Computed values

When Y4LaN5 (space group R-3m) is calculated with DFT-r2SCAN, the directionally averaged hole effective mass (harmonic mean) is 0.431 mₑ, the isotropic shear modulus μ (Hill approximation) is 111.8 GPa, the Young's modulus E in the Hill approximation is 271.8 GPa, the elastic constant C11 is 304.6 GPa and the elastic constant C12 is 84.10 GPa.
We ran PBE+D3(BJ) on CaH2O2 (space group P-3m1) (+0.75% biaxial strain in the (0001) plane) and found that its directionally averaged hole effective mass (harmonic mean) is 1.263 mₑ, its strain-induced change in total energy is 0.294 meV/atom and its average in-plane stress (tensile positive) is 0.970 GPa.
We ran DFT-r2SCAN on gamma-copper monochloride and found that its directionally averaged hole effective mass (harmonic mean) is 1.012 mₑ. As measured, CuCl (F-43m) has a hole mass of 2 m_e (experimental value from a literature table).
When AgRbCl2 (space group P-3m1) is calculated with DFT-PBEsol, the directionally averaged hole effective mass (harmonic mean) is 1.410 mₑ.
When Cs2NaYCl6 (space group Fm-3m) (on the lattice of Cs2NaLaCl6) is calculated with DFT-PBEsol (remark: doubtful), the directionally averaged hole effective mass (harmonic mean) is 1.961 mₑ.
When half-Heusler SnPtHf (keeping the TiPtSn lattice) is calculated with DFT-r2SCAN, the directionally averaged hole effective mass (harmonic mean) is 0.398 mₑ.
When Sn2ZnCdO6 (space group R3) ([0001]–[11-20] shear strain: +1.2%) is calculated with DFT-PBE (remark: doubtful), the directionally averaged hole effective mass (harmonic mean) is 2.546 mₑ.
We ran DFT-PBE on HfTlCsF6 (space group P3m1) and found that its directionally averaged hole effective mass (harmonic mean) is 2.640 mₑ.
When trigermanium tetranitride (space group I-43d) (uniaxial strain ε = -2.4% along [110]) is calculated with DFT-PBEsol (remark: doubtful), the directionally averaged hole effective mass (harmonic mean) is 1.524 mₑ.
We ran GLLB-SC on Ga2PAs (space group Cm) (uniaxial strain ε = +0.8% along [001]) and found that its directionally averaged hole effective mass (harmonic mean) is 0.215 mₑ.
We ran DFT-r2SCAN on MgGeNP (space group P3m1) and found that its directionally averaged hole effective mass (harmonic mean) is 0.355 mₑ.
We ran PBE+D3(BJ) on WS2 (space group P63/mmc) (+2.4% uniaxial strain along [11-20]) and found that its directionally averaged hole effective mass (harmonic mean) is 0.596 mₑ, its strain-induced change in total energy is 6.842 meV/atom and its σ (uniaxial, tension positive) is 5.256 GPa. In the lab, WS2 (single layer, P63/mmc) shows a hole mass of 0.4 m_e (monolayer, film, 110 K, ARPES).
We ran DFT-r2SCAN on Ti2CaSrO6 (space group Cmmm) and found that its directionally averaged hole effective mass (harmonic mean) is 1.150 mₑ.
When ZnHgS2 (space group P3m1) is calculated with DFT-PBEsol, the directionally averaged hole effective mass (harmonic mean) is 0.171 mₑ, the isotropic shear modulus μ (Hill approximation) is 22.31 GPa, the Young's modulus E in the Hill approximation is 60.19 GPa, the elastic constant C11 is 91.12 GPa and the elastic constant C12 is 50.81 GPa.
We ran mBJ on NbBiSr2O6 (space group I4/m) (P = 2.5 GPa) and found that its directionally averaged hole effective mass (harmonic mean) is 0.438 mₑ.
We ran rev-vdW-DF2 on Ge2Si (space group I-4m2) (-2% equibiaxial strain in (110)) and found that its directionally averaged hole effective mass (harmonic mean) is 0.102 mₑ, its strain-induced change in total energy is 7.928 meV/atom and its average in-plane stress (tensile positive) is -2.887 GPa.
We ran DFT-r2SCAN on HfLaNO2 (space group Pmma) and found that its directionally averaged hole effective mass (harmonic mean) is 0.631 mₑ.
We ran DFT (LDA) on K2Sn2AsSb (space group P3m1) (-2% uniaxial strain along [1-100]) (remark: doubtful: the gap is so narrow that the bands may be inverted) and found that its directionally averaged hole effective mass (harmonic mean) is 0.302 mₑ.
We ran DFT-PBEsol on K2TaSbO6 (space group P4/mmm) (+3% uniaxial strain along [110]) (remark: doubtful) and found that its directionally averaged hole effective mass (harmonic mean) is 1.190 mₑ.
When Zn3CdS3Se (space group R3m) is calculated with DFT-PBEsol, the directionally averaged hole effective mass (harmonic mean) is 0.319 mₑ, the isotropic shear modulus μ (Hill approximation) is 26.95 GPa, the Young's modulus E in the Hill approximation is 71.71 GPa, the elastic constant C11 is 114.4 GPa and the elastic constant C12 is 53.93 GPa.
When MoTiN2F4 (space group Amm2) is calculated with AM05 (remark: doubtful), the directionally averaged hole effective mass (harmonic mean) is 0.613 mₑ.
When ZrAl2BaO6 (space group R32) is calculated with DFT-PBEsol, the directionally averaged hole effective mass (harmonic mean) is 1.040 mₑ.
We ran optB88-vdW on SnHfS4 (space group P-3m1) (uniaxial strain ε = -0.8% along [11-20]) and found that its directionally averaged hole effective mass (harmonic mean) is 0.903 mₑ.
When caesium sodium bismuth chloride (space group P4/mmm) (P = 8 GPa) is calculated with DFT-r2SCAN, the directionally averaged hole effective mass (harmonic mean) is 0.494 mₑ.
We ran DFT-r2SCAN on Al3Ga2In2As7 (space group I-4m2) and found that its directionally averaged hole effective mass (harmonic mean) is 0.172 mₑ.
When Ge5SSeTe3 (space group Cm) is calculated with DFT-PBE, the directionally averaged hole effective mass (harmonic mean) is 0.241 mₑ.
When InGa2BN4 (space group Pm) is calculated with DFT-r2SCAN (remark: doubtful), the directionally averaged hole effective mass (harmonic mean) is 0.497 mₑ.
We ran DFT (LDA) on Mg2PCl (space group P3m1) (remark: doubtful) and found that its directionally averaged hole effective mass (harmonic mean) is 0.388 mₑ.
When a free-standing 2D crystal of BiSrSe2F is calculated with LAK, the directionally averaged hole effective mass (harmonic mean) is 0.127 mₑ.
We ran optB88-vdW on SnCdMgGeO6 (space group R3) ((0001) biaxial strain, ε∥ = +3%, ε⊥ = 0) and found that its directionally averaged hole effective mass (harmonic mean) is 2.208 mₑ.
When Mg4ZnCdO6 (space group Pm) (+1% biaxial strain in the (001) plane) is calculated with mBJ (remark: doubtful), the directionally averaged hole effective mass (harmonic mean) is 1.868 mₑ.
When SnHfO4 (space group P-3m1) is calculated with DFT (LDA) (remark: doubtful), the directionally averaged hole effective mass (harmonic mean) is 2.801 mₑ.